DFT results

## FeCoNi₆ (P4/mmm)
PBEsol results
E_form: -0.02 eV/atom

## MgZn₃O₄ (P3m1), under biaxial strain of -1.2% in the (0001) plane
PET-OMAD-S (machine-learned potential) results
energy relative to the unstrained structure: 2.441 meV per atom
mean in-plane stress (negative in compression): -2.710 GPa

## cubic KAlO₂
RPBE results
mean atomic volume: 16.9 Å3/atom
expt.: KAlO2 (Pbca): volume 14.35 Å³/atom (300 K, diffraction)

## MgZnSe2 (P3m1)
r2SCAN results
mean atomic volume: 24.5 Å3/atom

## Ta₄PI (P4mm)
rev-vdW-DF2 results
ρ_calc: 12.39 g/cm^3
unit cell dimension a: 3.383 Å
c-axis lattice parameter: 10.32 Å
average Ta-site bond length (first coordination sphere): 2.901 Å

## CsCl-type RuSi, 3 GPa
PBE results
remark: doubtful
DOS near EF (about ±0.2 eV): 0.115 states/eV per atom

## AgCu₂Sn (F-43m)
r2SCAN results
unit cell dimension a: 6.332 Å
ρ_calc: 9.253 g/cm^3
average nearest-neighbor distance: 2.742 Å

## HfZr₂TiO₈ (Cm), under biaxial strain of +1.5% in the (010) plane
r2SCAN results
largest Ti–ligand distance in the first coordination shell: 2.024 Å
lattice strain Δd/d0 of the (010) planes: -1.140 %

## In₇AlSb₇As (Pm)
PBEsol results
mean atomic volume: 33.0 Å3/atom

## Hf₂Ta₃V₂C₇ (R3m)
optB88-vdW results
remark: doubtful: it includes the strain energy of another functional's geometry
E_form: -0.74 eV/atom

## antiperovskite La₃InN (Pm-3m), under biaxial strain of -3% in the (001) plane
r2SCAN results
remark: without LO-TO splitting
highest optical phonon frequency at Γ: 341 cm⁻¹

## face-centered cubic Al
PBEsol results
elastic stiffness coefficient c44: 39.11 GPa
Poisson's ratio from the Hill-averaged bulk and shear moduli: 0.315
longitudinal sound velocity vl (polycrystalline): 6.827 km/s
speed of sound (shear waves, polycrystal): 3.548 km/s
Debye temperature ΘD from the average sound velocity: 467.5 K
expt.: C44 28 GPa (fcc, single crystal, 300 K, literature measurements), Poisson's ratio 0.33 (cast), longitudinal speed of sound 6.35 km/s (commercial-purity 2S-O), transverse speed of sound 3.04 km/s (approximate), Debye temperature 428 K (low-temperature value)

## AuCuNiSn (Pmn21), -0.5% uniaxial strain along [001]
PBE results
DOS near EF (about ±0.2 eV): 0.457 states/eV per atom
energy relative to the unstrained structure: 0.091 meV per atom
uniaxial stress (+ tensile, − compressive): -0.369 GPa

## Mg5Co9P7 (P-6), -2% uniaxial strain along [0001]
PBEsol results
mean atomic volume: 12.1 Å3/atom

## In₂GaAl₃Sb₆ (P3m1)
PET-OMat-S (machine-learned potential) results
mean atomic volume: 32.3 Å3/atom

## juangodoyite (Na₂CuC₂O₆)
PBEsol results
remark: doubtful: it includes the strain energy of another functional's geometry
E_form: -1.49 eV/atom

## CuSn₃ (P4/mmm)
PBEsol results
calculated VBM–CBM gap: 0.00 eV

## CaAl₂ZrO₆ (R32)
B3LYP results
calculated VBM–CBM gap: 5.58 eV

## zinc-blende HgSe (F-43m)
LDA results
longitudinal sound velocity vl (polycrystalline): 3.058 km/s
speed of sound (shear waves, polycrystal): 1.336 km/s
Debye temperature ΘD from the average sound velocity: 148.0 K
expt.: Debye temperature 153 K (sphalerite, 0 K)

## BaAlSi (P-6m2)
PBEsol results
remark: without LO-TO splitting
highest optical phonon frequency at Γ: 416 cm⁻¹

## BiO₂ (P4₂/mnm)
LDA (VWN) results
calculated VBM–CBM gap: 0.00 eV
expt.: BiO2 (C2/c): optical gap 2.0 eV (at an unstated temperature)

## Ru3NiSi8 (Cmmm)
LDA results
E_form: -0.37 eV/atom

## SnGe₂Si₂ (R3m), 2 GPa
PBE results
mean atomic volume: 24.0 Å3/atom

## Pb2Ge5Si5 (P3m1)
r2SCAN results
DOS near EF (about ±0.4 eV): 0.083 states/eV per atom

## In2SeS (P-6m2)
PBE+D3(BJ) results
bulk elastic modulus: 28 GPa

## zinc-blende CuBr
PBEsol results
mean atomic volume: 21.8 Å3/atom
expt.: volume 23.09 Å³/atom (diffraction)

## AlNbO₄ (P-4m2)
MS2 results
remark: doubtful
electron effective mass m*: 0.75 m₀

## Hf₃NbO₈ (Pm-3m)
MACE-MPA-0 (machine-learned potential) results
lowest optical phonon frequency at Γ (imaginary shown as negative): -228.7 cm⁻¹

## Mn₂SeTe (P-6m2)
MACE-MPA-0 (machine-learned potential) results
remark: not the ground state
elastic stiffness coefficient c44: 28.00 GPa
Poisson's ratio from the Hill-averaged bulk and shear moduli: 0.276
longitudinal sound velocity vl (polycrystalline): 3.585 km/s
speed of sound (shear waves, polycrystal): 1.996 km/s
Debye temperature ΘD from the average sound velocity: 236.9 K

## hexagonal TaSi₂, uniaxial strain ∥ [1-100]: +1.5%
PBEsol results
mean atomic volume: 14.5 Å3/atom
expt.: unstrained TaSi2 (P6422): volume 14.47 Å³/atom (diffraction)

## Al₈P₇As (Pmm2)
PBE results
remark: doubtful
orientationally averaged effective hole mass (harmonic average): 0.334 m₀

## CdZn7Te8 (R3m)
PBE+D4 results
remark: doubtful: it includes the strain energy of another functional's geometry
E_form: -0.41 eV/atom